Simulation summary

We ran PET-OMAD-S (machine-learned potential) on Cu2Ru4Ta3Ti3 (space group P-3m1) (-2.4% biaxial strain parallel to (0001)) and found that its volume is 14.4 Å³ per atom.
When rock-salt HfN (space group Fm-3m) is calculated with DFT (PBE), the volume is 11.6 Å³ per atom. Experiment gives it a volume of 11.53 Å³/atom (diffraction).
When GaSb (+1.5% biaxial strain parallel to (001)) is calculated with DFT (PBEsol), the volume is 29.0 Å³ per atom.
When Zr4O7Te (space group Pmm2) (+1.2% uniaxial strain parallel to [010]) is calculated with DFT (PBEsol), the volume is 14.2 Å³ per atom.
We ran MACE-MPA-0 (machine-learned potential) on HfGeN2 (space group P4/nmm) and found that its volume is 13.4 Å³ per atom.
We ran PET-MAD-S 1.6 (machine-learned potential) on tetragonal TiPbO3 and found that its volume is 13.1 Å³ per atom. Measurements on it find a volume of 12.67 Å³/atom (158 K, diffraction).
We ran optB88-vdW on CuLiClBr (space group P3m1) and found that its volume is 22.1 Å³ per atom.
We ran SevenNet-0 (machine-learned potential) on BaPbSn2O6 (space group I-42m) (-1.5% biaxial strain in the (001) plane) and found that its volume is 14.1 Å³ per atom.
We ran DFT (r2SCAN) on ordered Cs0.5K0.5Cl (space group R-3m) (pressure: 4 GPa) and found that its volume is 31.0 Å³ per atom.
When HfSn3Se8 (space group P-4m2) (at 2 GPa) is calculated with PBE+D3(BJ), the volume is 24.9 Å³ per atom.
When CaMnAsBi (space group I4/mmm) (+3% biaxial strain parallel to (001)) is calculated with DFT (PBE), the volume is 25.4 Å³ per atom.
When alpha-quartz SiO2 (space group P3121) (+1% uniaxial strain parallel to [0001]) is calculated with SevenNet-l3i5 (machine-learned potential), the volume is 13.5 Å³ per atom. As measured, unstrained SiO2 (P3221) has a volume of 13.03 Å³/atom (diffraction).